Relaxed structures from a DFT study of ZnO (P63mc) with Nb on 6.25% of the Zn sites (2.6×10²¹ cm⁻³); periodic array of neutral dopants, at the undoped r2SCAN lattice

They can include metastable forms, forms that only their symmetry keeps from distorting, and reference structures, such as a clean host or a free molecule. Many lattices were held, and may come from another functional.

A doped cell (1 Nb, 16 O and 15 Zn atoms), relaxed in r2SCAN on the undoped crystal's lattice:
32
Lattice="6.471 0 0 3.2355 5.604 0 0 0 10.4233" pbc="T T T"
Zn 3.128 1.806 0.05
Zn 6.478 1.828 0.115
Zn 4.823 4.696 0.115
O 7.993 4.615 1.756
O 3.205 1.85 1.98
O 6.425 1.827 2.051
O 4.795 4.651 2.051
Zn 4.818 0.86 2.607
Zn 3.154 3.742 2.607
Zn 6.428 3.711 2.591
Zn 1.582 0.913 2.655
O 1.602 0.925 4.608
O 4.864 0.918 4.576
O 3.227 3.753 4.576
O 6.505 3.756 4.559
Zn 3.228 1.863 5.118
Zn 6.476 1.899 5.184
Zn 4.882 4.659 5.184
Zn 8.09 4.671 5.243
O 3.226 1.863 7.108
O 6.529 1.962 7.185
O 4.964 4.673 7.185
O 8.184 4.725 7.266
Zn 4.89 1.047 7.597
Zn 3.352 3.712 7.597
Zn 1.627 0.939 7.764
Zn 6.55 3.782 7.922
O 4.779 1.019 9.669
O 3.273 3.629 9.669
O 1.563 0.902 9.753
O 6.447 3.722 9.992
Nb 8.277 4.779 10.106
